Calculations on a gallium-for-tin substitution (site 2 of 2) in MgSn₃ [I4/mmm, No. 139] (substitution level 1/24) with PBEsol yield a lattice constant a of 4.536 Å, a lattice constant c of 9.630 Å, a mean distance from the doped site to its 12 nearest neighbours of 3.219 Å and a change in volume per atom of -0.976 %.
With r2SCAN, we obtain for CoPt₃Ni₄ [P4/mmm, No. 123] a lattice constant a of 2.681 Å and a lattice constant c of 13.95 Å.
With r2SCAN, we obtain for a chlorine-for-selenium substitution in Zr₂Se [P6₃/mmc, No. 194] (substitution level 1/8) a lattice constant a of 3.489 Å, a lattice constant c of 12.40 Å, a mean distance from the doped site to its 6 nearest neighbours of 2.790 Å and a change in volume per atom of -0.720 %.
Calculations on a film, in (001) orientation, of Ir₂RhAl₈ (thickness t ≈ 11 Å (ordered-cell indices)) with PBEsol yield a lattice constant a of 3.968 Å, a lattice constant b of 7.212 Å, a mean distance to the nearest neighbour of 2.518 Å and a height between the outermost atoms of 9.589 Å.
Calculations on SrSiS3 [Pm-3m] with r2SCAN yield a lattice constant a of 4.654 Å, a density of 3.490 g/cm³, a mean distance to the nearest neighbour of 2.520 Å and a mean distance from S to its 2 nearest neighbours of 2.327 Å.
With r2SCAN, we obtain for a zinc-for-gallium substitution in Zr₆AuGa [Pm3̄, No. 200] (substitution level 1/4) a lattice constant a of 5.496 Å, a mean distance from the doped site to its 12 nearest neighbours of 3.077 Å and a change in volume per atom of 0.015 %.
With r2SCAN+D3(BJ), we obtain for ZrTaSeTe₃ [P3m1, No. 156] a lattice constant a of 3.786 Å and a lattice constant c of 13.31 Å.
Calculations on a fluorine-for-nitrogen substitution (site 2 of 2) in Zr₄AuN₃ [P6₃/mmc, No. 194] (substitution level 1/18) with r2SCAN yield a lattice constant a of 3.284 Å, a lattice constant c of 24.57 Å, a mean distance from the doped site to its 6 nearest neighbours of 2.475 Å and a change in volume per atom of 0.684 %.
Calculations on a selenium-for-oxygen substitution in Cs₂IrOCl₅ [Cmcm, No. 63] (substitution level 1/4) with r2SCAN (remark: doubtful) yield a lattice constant a of 7.192 Å, a lattice constant b of 17.06 Å, a lattice constant c of 8.577 Å, a mean distance from the doped site to its nearest neighbour of 2.272 Å and a change in volume per atom of 1.481 %.
With r2SCAN, we obtain for Ti₄Fe₃Pd [P4/mmm, No. 123] (remark: doubtful) a lattice constant a of 4.285 Å and a lattice constant c of 6.119 Å.
With r2SCAN, we obtain for Te substituting for P (site 2 of 3) in In7P3As3Sb [Imm2] (1 in 6) a lattice constant a of 4.362 Å, a lattice constant b of 4.353 Å, a lattice constant c of 43.02 Å, a mean distance from the doped site to its 4 nearest neighbours of 2.900 Å and a change in volume per atom of 3.594 %.
With r2SCAN, we obtain for YCu₂O₄ [I4₁/a, No. 88] a lattice constant a of 5.638 Å, a lattice constant c of 9.570 Å, a density of 6.113 g/cm³, a mean distance to the nearest neighbour of 1.949 Å and a mean distance from Y to its 8 nearest neighbours of 2.375 Å.
Calculations on BaFe₂Ga₅ [C2/m, No. 12] with PBEsol yield a lattice constant a of 11.10 Å, a lattice constant b of 6.946 Å, a lattice constant c of 4.043 Å, a density of 6.834 g/cm³, a mean distance to the nearest neighbour of 2.502 Å and a mean distance from Fe to its 7 nearest neighbours of 2.433 Å.
With HSE06, we obtain for an iron-for-magnesium substitution in MgCu₂SiSe₄ [Pmn2₁, No. 31] (substitution level 1/8) a lattice constant a of 7.970 Å, a lattice constant b of 6.830 Å, a lattice constant c of 6.533 Å, a mean distance from the doped site to its 4 nearest neighbours of 2.517 Å and a change in volume per atom of -0.337 %.
With r2SCAN, we obtain for a lead-for-aluminum substitution (next to 10 Al, 1 Mo and 1 Ta) in TaMoCo₃Al₇ [P1, No. 1] (substitution level 1/21) a lattice constant a of 4.870 Å, a lattice constant b of 4.873 Å, a lattice constant c of 8.837 Å, a mean distance from the doped site to its 12 nearest neighbours of 2.927 Å and a change in volume per atom of 2.188 %.
Calculations on RuGa2 [Fddd] with r2SCAN yield a lattice constant a of 4.727 Å, a lattice constant b of 8.187 Å, a lattice constant c of 8.681 Å, a density of 9.511 g/cm³, a mean distance to the nearest neighbour of 2.558 Å and a shortest distance between two atoms of 2.558 Å. Experimentally, it has a = 8.19, c = 8.712 Å (orthorhombic TiSi2 type, ceramic, powder XRD, on the paper's own axes).